Simulation summary

Calculations on As incorporated on the Ge sublattice in Au3Cu2Ge in #123 (1 in every 4 substituted) with r²SCAN+SOC (remark: doubtful) yield a density of states within about 0.4 eV of the Fermi energy of 0.333 states/eV per atom.
With SevenNet-0 (machine-learned potential), we obtain for neutral Ca on the Sr site in SrCaIr2Si2 in #99 (24-atom supercell, referenced to the pure elements) a defect formation energy of -0.22 eV.
Calculations on the (110) surface of Ti2MoAu in #123 (film 11.3 angstroms in thickness) with r²SCAN+SOC yield an E_surf of 2.05 J/m2.
With MACE-MPA-0 (machine-learned potential), we obtain for Se incorporated on the S sublattice (site 1 of 2) in Sc6Ge2PS3 in #2 (1 in every 9 substituted) an energy of substitution of 0.43 eV.
With HSE06, we obtain for the (010) surface of Ti3C2O in #12 (film 4.5 angstroms in thickness) a density of states within about 0.2 eV of the Fermi energy of 0.223 states/eV per atom.
Calculations on Ag incorporated on the Pd sublattice in PdAl in #198 (1 in every 16 substituted) with HSE06 yield a density of states within about 0.4 eV of the Fermi energy of 0.182 states/eV per atom.
With r²SCAN, we obtain for Mo incorporated on the W sublattice in WIr3 in #221 (1 in every 8 substituted) an energy of substitution of -0.03 eV.
Calculations on a neutral In self-interstitial in Y4Ni2InSn4 in #2 (33-atom supercell, referenced to the pure elements) with PET-OMAD-S (machine-learned potential) yield a defect formation energy of 1.14 eV.
With r²SCAN-L, we obtain for the (110) surface of Ir2ZnAl in #225 (film 12.7 angstroms in thickness) (remark: doubtful: it includes the strain energy of another functional's geometry) an E_surf of 2.06 J/m2.
With HSE03, we obtain for the (110) surface of La3NTeSe in #11 (film 7.6 angstroms in thickness) a work function φ of 2.49 eV.
Calculations on the (001) surface of TaV2N in #12 (film 5.6 angstroms in thickness) with PBEsol+SOC yield a calculated energy band gap of 0.00 eV.
Calculations on Bi incorporated on the S sublattice (next to 3 Mo) in WMoS2Te2 in #160 (1 in every 8 substituted) with GGA-PBEsol (remark: doubtful: the moment doesn't fit the electron count, so bands are partly filled on this k-mesh) yield a net magnetic moment of the simulation cell (spin only) of 0.551 μB and a largest on-site spin moment of 0.122 μB.
With GGA-PBEsol, we obtain for the (11-20) surface of CsGeBiBr6 in #149 (film 14.5 angstroms in thickness) a calculated minimum direct energy gap of 2.724 eV.
Calculations on the (100) surface of NaBTiO4 in #82 (film 7.4 angstroms in thickness) with GGA-PBEsol yield an ionisation energy of 5.18 eV.
Calculations on the (11-20) surface of Ga3AlAs3Sb in #160 (film 6.1 angstroms in thickness) with HSE06 yield an ionisation energy of 5.38 eV.
Calculations on BaSrMgS2Br2 in Cmcm with r²SCAN (remark: doubtful) yield an average electron effective mass of 0.68 mₑ.
With r²SCAN, we obtain for Pt substituting for Ni (next to 12 Ni) in Ni7Sn in Fm-3m (1 in 28) a density of states within about 0.4 eV of the Fermi energy of 0.947 states/eV per atom, a near-EF spin polarization of -58.26 % and a largest on-site spin moment of 0.834 μB.
Calculations on neutral Sc on the Li site in LiScTi2O6 in #146 (40 atoms/cell) with GGA-PBEsol yield a net magnetic moment of the simulation cell (spin only) of 2 μB and a largest on-site spin moment of 0.218 μB.
With vdW-DF-cx, we obtain for the (100) surface of MgPt2Al in #139 (film 6.1 angstroms in thickness) (remark: doubtful: it includes the strain energy of another functional's geometry) an E_surf of 1.81 J/m2.
With HISS, we obtain for SrRhGe3 in #107 a density of states within about 0.2 eV of the Fermi energy of 0.283 states/eV per atom.
Calculations on PtPd3Se8 in #12 with r²SCAN+rVV10 yield a density of states within about 0.4 eV of the Fermi energy of 0.342 states/eV per atom.
With r²SCAN+SOC, we obtain for the (100) surface of AgCu in P4/nmm (8.5 Å film) a work function φ of 4.26 eV.
With PET-OMat-S (machine-learned potential), we obtain for HgIn4Sb4Se in #8 (remark: doubtful) a V/N of 35.6 Å³/atom.
With HSE06+D3(BJ), we obtain for a free-standing 2D crystal of NbS2 in #160 (N = 2 layers) a calculated energy band gap of 0.00 eV. Experimentally, bulk NbS2 (P63/mmc) has a band gap of 0 eV (a metal, no gap).